InGaSe3 (space group #9); r2SCAN+rVV10; V/N: 26.4 Å^3/atom
Cs4Rb4AuTl6In5 (space group #148); r2SCAN+rVV10; V/N: 40.8 Å^3/atom
SrVO3 (space group #164); DFT (r2SCAN); V/N: 11.7 Å^3/atom; vs expt.: SrVO3 (Pm-3m): volume 11.35 Å³/atom (diffraction)
Cu18Zn2O15 (space group #82); r2SCAN+rVV10; V/N: 11.8 Å^3/atom
BaIn2Ge2As2 (space group #63); r2SCAN+rVV10; V/N: 28.0 Å^3/atom
LaHfSbO6 (space group #11); r2SCAN+rVV10; V/N: 13.3 Å^3/atom
YRhGaSb3 (space group #156); r2SCAN+rVV10; V/N: 24.4 Å^3/atom
Tl6Se2S (space group R-3); HSE06+D3; V/N: 29.9 Å^3/atom
Ge2TaO6 (space group #15); DFT (r2SCAN); V/N: 10.8 Å^3/atom
NiSi2 (space group #63); DFT (r2SCAN); V/N: 14.8 Å^3/atom; vs expt.: NiSi2 (Fm-3m): volume 13.17 Å³/atom (diffraction)
Y2GaP3 (space group #62); r2SCAN+rVV10; V/N: 21.6 Å^3/atom
Cr2Cu5Ga3 (space group #12); DFT (r2SCAN); V/N: 12.7 Å^3/atom
Ca2La2O5 (space group P-1); DFT (r2SCAN); V/N: 15.6 Å^3/atom
CuO2 (space group Pa-3); r2SCAN+U; V/N: 9.0 Å^3/atom; vs expt.: CuO2 (Fmmm): volume 18.93 Å³/atom (diffraction)
PtWSe3 (space group Pm); r2SCAN+rVV10; V/N: 21.9 Å^3/atom
ZrVFe4 (space group #216); DFT (r2SCAN); V/N: 13.8 Å^3/atom
Mn3As4 (space group #12); DFT (r2SCAN); V/N: 18.1 Å^3/atom
ordered MgIn1.25Ga0.75 (space group #215); DFT (r2SCAN); V/N: 23.6 Å^3/atom
V6OsSi (space group #200); DFT (r2SCAN); V/N: 13.1 Å^3/atom
NiSn2O5 (space group #2); r2SCAN+U+rVV10; V/N: 11.4 Å^3/atom
Ni2Rh2O5 (space group #15); r2SCAN+U; V/N: 10.0 Å^3/atom
In2SiSe5 (space group #2); r2SCAN+rVV10; V/N: 25.2 Å^3/atom
Nb2CuAl3 (space group #194); DFT (r2SCAN); V/N: 15.1 Å^3/atom
V2SnC MAX phase; DFT (PBEsol); V/N: 13.2 Å^3/atom